## YNiGa (space group P-6m2, No. 187)
MACE-MPA-0 (machine-learned potential) results
mean atomic volume: 18.9 Å³/atom

## CoPt8 (space group I4/mmm, No. 139), (001) in-plane biaxial strain of +1.5%
HSE03 results
mean atomic volume: 15.1 Å³/atom

## TiTe (space group P-6m2, No. 187)
PBEsol results
mean atomic volume: 20.4 Å³/atom
measured: TiTe (P63/mmc): volume 20.34 Å³/atom (diffraction)

## ordered In0.25Al0.75P0.5Sb0.5 (space group Cm, No. 8), (001) in-plane biaxial strain of -1%
PBEsol results
mean atomic volume: 25.3 Å³/atom

## Ag2CdGeS2Se2 (space group Fmm2, No. 42)
WC results
mean atomic volume: 24.1 Å³/atom

## La4AlGa3 (space group Cm)
CHGNet 0.3.0 (machine-learned potential) results
remark: doubtful: it relaxed to a cell whose proportions differ from the given one's by over 8%
mean atomic volume: 28.3 Å³/atom

## Cs4AuCuAs2 (space group C2/m, No. 12), at 6 gigapascals
PET-OMat-S (machine-learned potential) results
mean atomic volume: 29.5 Å³/atom

## YRuSi (space group P4/nmm, No. 129)
LDA results
mean atomic volume: 18.3 Å³/atom

## KAgRbIrH6 (space group F-43m, No. 216)
B1WC results
mean atomic volume: 13.3 Å³/atom

## Cu2SiTeS2 (space group Cc, No. 9)
PET-OMat-S (machine-learned potential) results
mean atomic volume: 20.4 Å³/atom

## Sc2AuGa3 (space group P3m1, No. 156)
r2SCAN+rVV10 results
mean atomic volume: 18.1 Å³/atom

## In3BN4 (space group P-43m)
HSE06 results
mean atomic volume: 12.4 Å³/atom

## Ti4Fe (space group I4/m, No. 87), (001) in-plane biaxial strain of +1.6%
HSEsol results
mean atomic volume: 15.2 Å³/atom

## TiNbMoCu (space group F-43m)
r²SCAN results
mean atomic volume: 15.5 Å³/atom

## YScCTe (space group P-6m2, No. 187)
PET-OMAD-S (machine-learned potential) results
mean atomic volume: 19.6 Å³/atom

## AuSnSb2 (space group Cmmm, No. 65)
PET-MAD-S 1.6 (machine-learned potential) results
mean atomic volume: 26.0 Å³/atom

## ordered YSc0.5In0.5N2 (space group P4mm, No. 99)
PET-MAD-S 1.6 (machine-learned potential) results
mean atomic volume: 13.4 Å³/atom

## W2MoS5Se (space group Cm, No. 8)
rVV10 results
mean atomic volume: 19.1 Å³/atom

## LaYGaAl (space group Amm2, No. 38)
LDA results
mean atomic volume: 25.0 Å³/atom

## ordered SrMgSi0.5Ge0.5 (space group P4mm, No. 99), ε_[110] = -0.75%, uniaxial
PBEsol results
mean atomic volume: 25.2 Å³/atom

## Sc4Zr2ZnGaC2 (space group I4/mmm, No. 139)
r²SCAN results
mean atomic volume: 17.9 Å³/atom

## ScCu4Sn (space group F-43m, No. 216)
LDA results
mean atomic volume: 13.8 Å³/atom

## K2GaBC2 (space group C2/m)
HSEsol results
mean atomic volume: 14.3 Å³/atom

## Rh3Ag2Sb (space group P-3m1, No. 164), (0001) in-plane biaxial strain of +2.4%
PET-OMAD-S (machine-learned potential) results
mean atomic volume: 16.0 Å³/atom

## VW (space group Fd-3m, No. 227)
HSE06 results
mean atomic volume: 14.4 Å³/atom

## SiCl3 (space group R-3, No. 148)
r2SCAN+D3(BJ) results
mean atomic volume: 28.8 Å³/atom

## A15 V3Ge
HSE06 results
mean atomic volume: 13.1 Å³/atom
measured: volume 13.61 Å³/atom (diffraction)

## Mg2Hf2Pd (space group I4/mmm, No. 139)
OFR2 results
mean atomic volume: 19.8 Å³/atom

## AuAgCu2 (space group P4/mmm, No. 123)
HSE06 results
mean atomic volume: 14.8 Å³/atom

## Mg3S2Se (space group R3m, No. 160)
r²SCAN results
mean atomic volume: 23.8 Å³/atom

## Li2CdSnS4 (space group I-42m, No. 121)
MACE-MPA-0+D3(BJ) (machine-learned potential) results
mean atomic volume: 22.0 Å³/atom
measured: Li2CdSnS4 (Pmn21): volume 22.48 Å³/atom (296 K, diffraction)

## SbSO3F (space group P21/m, No. 11)
WC results
mean atomic volume: 17.2 Å³/atom